DD-RSH-CAM run on RbY₂InS₄ [P6̄m2, hexagonal], +1% biaxial strain in the (11-20) plane finished: computed direct gap Eg,dir = 3.410 eV
vdW-DF2 run on anatase titania [I4₁/amd, tetragonal], +2% biaxial strain in the (100) plane, other dimensions held finished: computed direct gap Eg,dir = 2.338 eV [measured: unstrained TiO2 (anatase, I41/amd): smallest direct gap = 3.5 eV]
ωB97X run on K2NiF4-type C2S, +1% biaxial strain in the (100) plane finished: computed direct gap Eg,dir = 12.19 eV
MS1 run on NaAg₃SnSe₄ [P4̄3m, cubic] finished: computed direct gap Eg,dir = 0.489 eV
CAM-B3LYP run on HfZr₂O₆ [Cm, monoclinic] finished: computed direct gap Eg,dir = 9.093 eV
GW (G0W0 from HSE06) run on calcium metagermanate perovskite [Pnma, orthorhombic] finished: computed direct gap Eg,dir = 5.048 eV
DFT (LDA) run on chalcopyrite zinc silicon nitride, -0.5% biaxial strain in the (001) plane finished: computed direct gap Eg,dir = 3.437 eV
DFT-HSE06 run on Li3TaSe2Te2 [Cmm2], +0.75% uniaxial strain along [010] finished: computed direct gap Eg,dir = 3.131 eV
rVV10 run on CeNI [P4/nmm] finished: computed direct gap Eg,dir = 1.097 eV
evGW0@r2SCAN run on CdSiP2 [I-42d], at 1 GPa finished: computed direct gap Eg,dir = 1.910 eV [measured: CdSiP2 (chalcopyrite, I-42d) at ambient pressure: smallest direct gap = 2.65 eV (293 K, thermoreflectance)]
MN12-SX run on Al₃PAs₂ [Imm2, orthorhombic], at 2 GPa finished: computed direct gap Eg,dir = 2.324 eV
HSE06+D3(BJ) run on indium monosulfide [R3m, rhombohedral], -3.6% biaxial strain in the (0001) plane finished: computed direct gap Eg,dir = 2.392 eV [measured: unstrained InS (orthorhombic, Pnnm): smallest direct gap = 2.58 eV (single crystal, 10 K, optical absorption)]
DFT-HSE06 run on NaBa₄CuC₂O₁₀ [I4̄2m, tetragonal], at 12 GPa finished: computed direct gap Eg,dir = 3.861 eV
r2SCANh run on antifluorite magnesium germanide [Fm3̄m, cubic] finished: computed direct gap Eg,dir = 2.127 eV [measured: smallest direct gap = 1.6 eV (fluorite, Γ15 to Γ1 transition, from optical spectra)]
DFT-HSE06 run on Pb₃Bi₂Te₆ [R3̄m, rhombohedral] finished: computed direct gap Eg,dir = 1.035 eV
DFT-HSE06 run on Hg₃Te₂Cl₂ [I2₁3, cubic] finished: computed direct gap Eg,dir = 2.915 eV [measured: smallest direct gap = 2.82 eV (295 K, absorption edge)]
DFT-PBEsol run on BaSnS₂ [Pm, monoclinic] finished: computed direct gap Eg,dir = 0.719 eV [measured: BaSnS2 (monoclinic, P21/c): band gap = 2.4 eV]
DFT-r2SCAN run on TiGeO4 [C2221] finished: computed direct gap Eg,dir = 4.885 eV
DFT (LDA) run on KScS2 [P-3m1] finished: computed direct gap Eg,dir = 1.976 eV
DFT-HSE06 run on Ga₃AlPAs₃ [Pmm2, orthorhombic] finished: computed direct gap Eg,dir = 1.830 eV
DD-r2SCANH run on CaZnPH [R3̄m, rhombohedral] finished: computed direct gap Eg,dir = 3.090 eV
DD-r2SCANH run on InGa₃N₄ [Amm2, orthorhombic], +2% biaxial strain in the (001) plane, other dimensions held finished: computed direct gap Eg,dir = 1.725 eV [measured: InGa3N4 (alloy, P63mc): band gap = 2.55 eV (film, 105 nm, 295 K, optical transmission)]
DFT-HSE06 run on KCuSe [Cmcm, orthorhombic], on the lattice of KCuS finished: computed direct gap Eg,dir = 3.027 eV
DD-r2SCANH+SOC run on Sr₂CdBi₂ [Cmc2₁, orthorhombic], on the lattice of Sr2CdSb2 finished: computed direct gap Eg,dir = 0.261 eV
r2SCAN+D3(BJ)-ATM run on Mg₂Sc₂MoWO₈ [C2/m, monoclinic], +1.5% uniaxial strain along [010], other dimensions held (remark: not the ground state) finished: computed direct gap Eg,dir = 1.041 eV
DFT-HSE06 run on HgAlSBr [Cm, monoclinic], on the lattice of HgAlSeBr finished: computed direct gap Eg,dir = 2.988 eV
PBE0 run on zinc-blende BP [F-43m], +2% uniaxial strain along [110], other dimensions held finished: computed direct gap Eg,dir = 4.818 eV, ΔE vs. the undeformed cell = 5.686 meV per atom, σ_uniaxial (tensile > 0) = 8.039 GPa [measured: BP (F-43m): smallest direct gap = 4.25 eV (film, photo- and electroreflectance)]
DFT (LDA) run on AlBN₂ [Pm, monoclinic] finished: computed direct gap Eg,dir = 3.134 eV
DFT-r2SCAN run on Be4CdS5 [I-4m2] finished: computed direct gap Eg,dir = 3.309 eV
DFT-HSE06 run on Sc₃CuO₆ [P1̄, triclinic], +1.5% biaxial strain in the (010) plane finished: computed direct gap Eg,dir = 2.371 eV
CAM-B3LYP run on Rb2AuBr [Cmcm] finished: computed direct gap Eg,dir = 3.800 eV
DFT-HSE06 run on Ag₂CdGeS₄ [I4̄2m, tetragonal], +2% uniaxial strain along [100] finished: computed direct gap Eg,dir = 1.605 eV, ΔE vs. the undeformed cell = 0.949 meV per atom, σ_uniaxial (tensile > 0) = 0.667 GPa [measured: unstrained Ag2CdGeS4 (Pna21): band gap = 2.32 eV (UV/vis/NIR diffuse reflectance)]